Simulation summary

- Ga₆N₂SbAs₃ (#1): r2SCAN bulk modulus 86 GPa
- Bi₂Ni₂LaMg (#164): HSE06 density of states within about 0.2 eV of the Fermi level 0.392 states/eV per atom
- Ga₂Cu₂ScMg (#164): r2SCAN density of states within about 0.2 eV of the Fermi level 0.404 states/eV per atom, Drude plasma energy (mean over directions) 5.845 eV, Drude plasma energy (in the basal plane) 5.203 eV, Drude plasma energy (along c) 6.953 eV, resistivity times mean free path, ρλ (mean over directions) 11.17 10⁻¹⁶ Ω m², resistivity times mean free path, ρλ (in the basal plane) 13.43 10⁻¹⁶ Ω m²
- ordered PbCdS₁.₅Te₀.₅ (#160): revTPSS hole mass (harmonic mean over directions) 0.933 m_e
- Al₂CO (#166), +3% equibiaxial strain in (112̄0): r2SCAN (remark: without LO-TO splitting) highest zone-center phonon 740 cm-1
- Al₂PdPt₂Zr₃Mg (#38): r2SCAN density 8.656 g/cm³, mean distance to the nearest neighbour 2.683 Å
- Mg6ZrS8 (Fm-3m): r2SCAN lattice constant a 10.42 Å, density 2.898 g/cm³, mean distance to the nearest neighbour 2.586 Å
- PtHfS₄ (#164), +1% equibiaxial strain in (0001): optB88-vdW (remark: without LO-TO splitting) highest zone-center phonon 328 cm-1
- ordered Cd₀.₈Mg₀.₂S₀.₈Se₀.₂ (#160): PBEsol calculated smallest direct gap 0.824 eV
- Cu₃HfSe₂S₂ (#35): HSEsol (remark: doubtful: it relaxed to a cell whose proportions differ from the given one's by over 8%) density of states within about 0.4 eV of the Fermi level 0.395 states/eV per atom, energy of mixing from HfCu3S4 and HfCu3Se4 in the P-43m structure -17.08 meV/atom
- AgPd₂Mg (#225): PBEsol volume 15.5 Å³/atom
- BeS (#136), uniaxially strained by +1% along [001]: r2SCAN volume 15.2 Å³/atom
- TiNiPt5 (P4/mmm): PET-OMat-S (machine-learned potential) (remark: without LO-TO splitting) highest zone-center phonon 254 cm-1
- Ga₂Zn₂ScSr (#164): PBEsol (remark: without LO-TO splitting) highest zone-center phonon 226 cm-1
- B₃N₂P (#119), 6 GPa: PET-MAD-S 1.6 (machine-learned potential) lowest optical phonon at the zone centre (negative if imaginary) 377.3 cm⁻¹
- Cu3AsSe4 (I-42m), +1.6% uniaxial strain along [001]: PBEsol volume 21.1 Å³/atom
- Zn₂ScSbS₃O₃ (#1): HSE06 calculated band gap 1.97 eV
- Rh₂LaB₂C (#139): r²SCAN+rVV10 volume 12.9 Å³/atom
- CuCrTe₄ (#10), +1.5% equibiaxial strain in (100): MACE-MPA-0 (machine-learned potential) energy relative to the unstrained cell 2.297 meV/atom, mean in-plane stress, positive in tension 0.909 GPa
- Ti₃S₂Se₄ (#156), -1% equibiaxial strain in (0001): r²SCAN+D3(BJ) strain normal to the (0001) plane 0.575 %
- GaS (#166), shear strain of +1.5% between the [112̄0] and [0001] directions: BEEF-vdW (remark: without LO-TO splitting) highest zone-center phonon 348 cm-1 [measured: GaS (3R rhombohedral R-3m): highest zone-centre phonon = 362 cm⁻¹ (film, Raman)]
- MgRuCuSn (F-43m): r²SCAN+rVV10 formation energy -0.06 eV/atom
- InCsS₂ (#119): PBEsol electron effective mass 0.23 m_e
- ordered Mg₀.₂₅Cd₀.₅Zn₀.₂₅Se (#8): MACE-MPA-0 (machine-learned potential) bulk modulus 44 GPa
- Pb₃S₂Se (#71): LDA lowest optical phonon at the zone centre (negative if imaginary) 23.71 cm⁻¹
- ScBaSb (#129): PBEsol (remark: doubtful) resistivity at 300 K 161.5 μΩ cm
- CuNiTaSi₂ (#119): AM05 formation energy -0.41 eV/atom
- TiSi₂C₃ (#156): PET-OMat-S (machine-learned potential) shear modulus (Hill average) 85.42 GPa, Young's modulus (Hill average) 221.9 GPa, elastic constant C11 364.5 GPa, elastic constant C12 100.5 GPa, elastic constant C13 81.28 GPa, elastic constant C33 399.4 GPa
- InNa₃P₂O₈ (#12): r²SCAN+D3(BJ)-ATM hole mass (harmonic mean over directions) 2.079 m_e
- Ga₄SrS₇ (#15): PBEsol volume 24.0 Å³/atom
- CdZn3Se3Te (P3m1): r2SCAN calculated smallest direct gap 0.299 eV
- SnPtZr (#189): WC (remark: doubtful: the average over energy may be far from the value at the Fermi level itself, and can even change the other way) density of states within about 0.2 eV of the Fermi level 0.627 states/eV per atom